Simulation summary

According to r²SCAN, the (110) surface of Mo5As4 (I4/m) (ending in As over Mo) has a vacuum work function of 4.2 eV. According to r²SCAN, the (011) facet of Y4PdAu3 (Pmm2, No. 25) (terminated by Au over Y) has a vacuum work function of 3.3 eV. According to r²SCAN, the (010) facet of Y7In3N2 (Cmmm, No. 65) (terminated by Y over In) has a vacuum work function of 3.2 eV. At the r²SCAN level, the (10-1) facet of Hf2TiPd4As4 (Pm, No. 6) (terminated by half a plane of As over Pd, Pd, As and Pd) shows a vacuum work function of 4.7 eV. According to r²SCAN, the (103) facet of Ba2CaCu2HgO6 (P4/mmm, No. 123) (terminated by O over O and Ba) has a vacuum work function of 3.7 eV. According to r²SCAN, the (111) facet of PdBe5 (F-43m, No. 216) (terminated by 3 Be over Pd) has a vacuum work function of 4.9 eV. According to r2SCAN+rVV10, the (0001) facet of PtTe2 (P-3m1, No. 164) (terminated by Te over Pt) has a vacuum work function of 4.5 eV. Experimentally, PtTe2 (1T, P-3m1) has a work function of 4.65 eV (single crystal, (001) face, ultraviolet photoelectron spectroscopy). According to r²SCAN, the (001) facet of Li3Sr3Ni4N4 (Immm, No. 71) (terminated by Sr over LiNi2N2) has a vacuum work function of 2.5 eV. At the r²SCAN level, the (01-12) facet of Ru2Pt3 (R-3m, No. 166) (terminated by Ru over Pt) shows a vacuum work function of 5.1 eV. According to r²SCAN, the (101) facet of CaMg4Ag (Pmma, No. 51) (terminated by half a plane of Mg over Ca) has a vacuum work function of 3.2 eV. According to r²SCAN, the (111) facet of double perovskite Ba2YBiO6 (terminated by half a plane of Bi over BaO3) has a vacuum work function of 4.7 eV. According to r²SCAN, the (20-1) surface of NiV2S4 (C2/m) (ending in S over VS) has a vacuum work function of 5.2 eV. According to r²SCAN, the (001) facet of Fe6GaSi (P4/mmm, No. 123) (terminated by 2 Fe over FeSi) has a vacuum work function of 3.9 eV. According to r²SCAN, the (110) facet of Ce5Tl3 (I4/mcm, No. 140) (terminated by half a plane of Ce2Tl2 over 2 Ce) has a vacuum work function of 3.6 eV. According to r²SCAN, the (10-10) facet of Ba5Al5Si (P-6m2, No. 187) (terminated by half a plane of Ba over 2 Al) has a vacuum work function of 2.2 eV. According to r²SCAN, the (100) surface of rock-salt HfN (Fm-3m) (ending in HfN over HfN) has a vacuum work function of 2.1 eV. Measurements on HfN (Fm-3m) find a work function of 3.7 eV.